Calculated properties

Compound; Space group; Case; experiment; Functional; Remark; Result
orthorhombic Cs2HgTe2; Pbam, No. 55; -; -; PBEsol; -; volume 46.9 Å³/atom
tetragonal Ba3MgP2O; P4/mmm, No. 123; -; -; PBE0; -; calculated lowest direct band-gap energy E_dir 1.966 eV
CdAs2SnS6; -; isolated sheet; -; HSE06; -; valence band maximum below the vacuum level 6.16 eV
monoclinic Pb3ZrTi2O9; Cm, No. 8; -; -; PBEsol; doubtful; m_e* 0.83 m_0
trigonal Al2NP; P3m1, No. 156; -2.25% (10-10) biaxial strain; -; MACE-MPA-0 (machine-learned potential); without LO-TO splitting; highest-frequency Γ mode without LO–TO splitting 674 cm⁻¹
ScInN2; P3m1; -; -; PBEsol; -; bulk modulus 139 GPa
monoclinic LaLi2AlO4; C2/m, No. 12; at p = 10 GPa; -; PBEsol; -; m_e* 0.95 m_0
tetragonal Sr2PbZrO6; P4/mmm, No. 123; at p = 1.5 GPa; -; PBEsol; -; volume 14.4 Å³/atom
HfZr5N6; P2/m; -; -; PBEsol; -; volume 11.7 Å³/atom
tetragonal TmCu5Co4Sn4; I4/mcm, No. 140; -; -; PBE; -; volume 15.8 Å³/atom
orthorhombic TiCu; Amm2, No. 38; -; TiCu (P4/mmm): volume 14.08 Å³/atom (diffraction); r2SCAN; -; volume 14.3 Å³/atom
c-BAs; -; -; volume 13.63 Å³/atom (diffraction); SCAN; -; volume 13.6 Å³/atom
monoclinic Hf2N2O; C2/c, No. 15; -; -; MACE-MPA-0 (machine-learned potential); -; volume 12.6 Å³/atom
trigonal HgZn3S2Te2; P3m1, No. 156; -0.5% (0001) biaxial strain; -; PET-OMAD-S (machine-learned potential); -; volume 24.7 Å³/atom
IrBr3; -; isolated sheet; -; PBE; -; electron affinity χ 3.82 eV
cubic Zn3P2; Pn-3m, No. 224; -; -; rSCAN; -; DOS within ~0.2 eV of E_F 0.084 states/eV per atom
rhombohedral Al5NP4; R3m, No. 160; -; -; GFN1-xTB (tight binding); -; volume 19.8 Å³/atom
trigonal CoNi3Si2; P-3m1, No. 164; keeping the RuNi3Si2 lattice; -; PBE; -; "mean NN distance 2.374 angstrom; mean distance between the cobalt site and the 14 closest atoms 2.599 angstrom"
NbRu2Co; P4/mmm; -; -; PBEsol; -; "direction-averaged ρλ 5.628 10⁻¹⁶ Ω m²; basal-plane ρλ 5.506 10⁻¹⁶ Ω m²; ρλ product along [001] 5.891 10⁻¹⁶ Ω m²; Voigt-Reuss-Hill Poisson ratio ν_VRH 0.296; polycrystalline longitudinal sound velocity 6.500 km s⁻¹; polycrystalline transverse sound velocity 3.496 km s⁻¹"
HfPtSe2Te2; -; isolated sheet; -; LDA; doubtful: it includes the strain energy of another functional's geometry; ΔH_f -0.63 eV/atom
W6MoN7; P-6m2; +2% biaxial strain in the (11-20) plane; -; PBEsol; -; volume 10.3 Å³/atom
monoclinic ScAl3O6; Cm, No. 8; -; -; PW91; -; m_h* (harmonic average over directions) 4.275 m_0
triclinic Li2BiAsF12; P-1, No. 2; -0.8% (001) biaxial strain; -; B3LYP; -; calculated band gap 5.06 eV
SiO2; P6222; -2% biaxial strain in the (11-20) plane; unstrained SiO2 (P42/mnm): optical gap 8.75 eV (single crystal, 290 K, optical absorption threshold); PBE; -; calculated lowest direct band-gap energy E_dir 5.751 eV
trigonal LaCrTeO6; P-31m, No. 162; -; -; SCAN; doubtful: it includes the strain energy of another functional's geometry; total-energy difference E − E(ordered P-31c) 279.8 meV/atom
orthorhombic In2Ga3As5; Imm2, No. 44; -1.6% (001) biaxial strain; -; PBE; -; "elastic strain energy 3.947 meV/atom; average in-plane normal stress (+ tensile, − compressive) -1.492 GPa"
orthorhombic Ti2TaNi2PdGe3; Amm2, No. 38; +1.5% (001) biaxial strain; -; rSCAN; doubtful: the average over energy may be far from the value at the Fermi level itself, and can even change the other way; DOS within ~0.2 eV of E_F 0.478 states/eV per atom
orthorhombic Cd3PBi; Cmme, No. 67; -; -; PET-OMat-S (machine-learned potential); without LO-TO splitting; highest-frequency Γ mode without LO–TO splitting 277 cm⁻¹
monoclinic Ta3NbO10; Pm, No. 6; +3.6% (001) biaxial strain; -; PBE; doubtful; m_e* 1.18 m_0
trigonal InGaAl4N6; P3m1, No. 156; at p = 2.5 GPa; -; PBE0@PBE; -; calculated band gap 3.32 eV
Nd2CuO4-type La2PdO4; -; at p = 2 GPa; -; r2SCAN; doubtful; DOS within ~0.2 eV of E_F 0.261 states/eV per atom
ZrSn3S8; R-3m; -; -; PBE; -; m_e* 0.43 m_0